{"compound": "La2YLuO6", "space_group": "P3m1", "system": "P3m1 order with 40% unlike pairs", "method": "SevenNet-0 (machine-learned potential)", "cell volume per atom [Å³/atom]": 15.0}
{"compound": "rhombohedral LaGaO3", "method": "PBE", "lattice parameter a [Å]": 5.600, "unit cell dimension c [Å]": 13.46, "crystal density [g/cm^3]": 6.992, "avg. NN distance r_NN [Å]": 2.087, "observed": "a = 5.543, c = 13.433 Å (diffraction); LaGaO3 (perovskite, Pnma): density 7.208 g/cm³ (from unit-cell volume)"}
{"compound": "ZrTiSn2Se8", "space_group": "P2/m", "method": "PBE+D3(BJ)", "⟨d⟩ from the Se site to its 3 NNs [Å]": 2.681}
{"compound": "WSi3C4", "space_group": "P3m1, #156", "system": "biaxially strained by +1.5% in the (0001) plane", "method": "PBE", "cell volume per atom [Å³/atom]": 11.4}